[PBE0@PBE] InAl2P2As (P3m1), (11-20) surface, 10.0 Å film: calculated E_gap = 2.28 eV
[DFT-LDA] MoNbGe4 (No. 26), point defect Sn_Ge (site 1 of 4), dopant: Sn, 6.25%: average DOS within approximately ±0.4 eV of the Fermi level = 0.388 states/eV per atom
[SevenNet-0 (machine-learned potential)] Ti2LaKO6(100) slab (No. 121), 8.3-Å-thick slab: specific surface energy = 0.78 J m⁻²
[GW (G₀W₀@PBE)] LiSbSeS (No. 6) (remark: doubtful: the step to a band edge, which was taken from another method's bands, may not hold here): calculated E_gap = 0.36 eV
[PBE+D3(BJ)] SnGeS2Se2 (No. 6), two-dimensional crystal, 2 ML: cleavage energy Ecl = 0.37 J m⁻²
[PET-OMat-S (machine-learned potential)] Nb2HfO6 (P42/mnm), neutral Nb vacancy, 36-atom cell, from the pure elements: energy of formation = 1.53 eV
[WC] MnP (Pnma), (100) surface, 7.7 Å film: net magnetic moment μ = 0.84 μB/atom
[GGA-PBEsol] Na2CdCl4 (Pbam), (010) surface, 17.7 Å film: valence band maximum below the vacuum level = 7.16 eV
[WC] TaC(110) slab (No. 216), 10.2-Å-thick slab (remark: doubtful: it includes the strain energy of another functional's geometry): specific surface energy = 2.56 J m⁻² [experimental value: TaC (phase not stated): mean surface energy 1.29 J/m² (1373 K)]
[GGA-PBE] bcc Ta: mean atomic volume = 18.3 Å³ per atom [experimental value: volume 18.01 Å³/atom (diffraction)]
[vdW-DF-cx] MoTaS4 (No. 187), point defect W_Mo, 1 of 4 replaced: average DOS within approximately ±0.4 eV of the Fermi level = 0.334 states/eV per atom
[r²SCAN+D3(BJ)] Td-WTe2, two-dimensional crystal, 2 ML: average DOS within approximately ±0.2 eV of the Fermi level = 0.148 states/eV per atom
[PBE+D4] CuSe (F-43m): average DOS within approximately ±0.2 eV of the Fermi level = 0.811 states/eV per atom, Fermi velocity averaged over the Fermi surface = 5.243 10⁵ m/s
[r2SCAN meta-GGA] GeSi4C (Imm2), (010) surface, 7.3 Å film (remark: doubtful: it includes the strain energy of another functional's geometry): specific surface energy = 1.45 J m⁻²
[GGA-PBE] Y2O3 (Pbcn): lattice parameter a = 8.373 Å, lattice parameter b = 5.788 Å, cell length c = 5.904 Å, calculated density = 5.242 g/cc, mean distance to the closest neighbouring atom = 2.243 Å, shortest nearest-neighbor distance = 2.240 Å [experimental value: Y2O3 (bcc, Ia-3): density 5.03 g/cm³]
[GGA-PBEsol] Ti2CSn MAX phase (No. 194), point defect C_i^{0}, (0001) biaxial strain ε = +1.6% (indexed on the ordered crystal's axes), 32 atoms per cell, elemental reference states: energy of formation = 2.55 eV
[GGA-PBEsol] Ca2Ta2O7 (Fd-3m): mean atomic volume = 12.9 Å³ per atom [experimental value: volume 12.67 Å³/atom (diffraction)]
[GGA-PBE] CdCaF4 (No. 59): calculated E_gap = 4.21 eV
[PET-MAD-S 1.6 (machine-learned potential)] TaTi (No. 65) (remark: doubtful: it relaxed to a cell whose proportions differ from the given one's by over 8%): E_form = 0.06 eV per atom
[MS2] diamond-cubic Ge (Fd-3m), (001) surface, 7.1 Å film, hydrogen-capped (remark: doubtful: it includes the strain energy of another functional's geometry): excess energy per unit surface area vs. the bulk and free H2 molecules = 0.576 J m⁻²
[GGA-PBE] δ-SnAu(10-10) slab (No. 194), 7.6-Å-thick slab: specific surface energy = 0.53 J m⁻²
[PBEsol+D3(BJ)] otavite (CdCO3) (No. 167): mean atomic volume = 11.3 Å³ per atom [experimental value: volume 11.39 Å³/atom (diffraction)]
[GGA-PBE] Zn2CaSb2 (No. 164), point defect In_Zn, 1 of 12 replaced: ΔE_sub = 0.67 eV
[GGA-PBE] Pt4Se7Te, point defect Sb_Se (site 6 of 7) in a sheet, dopant: Sb, 7.14%: calculated occupied-unoccupied gap = 0.000 eV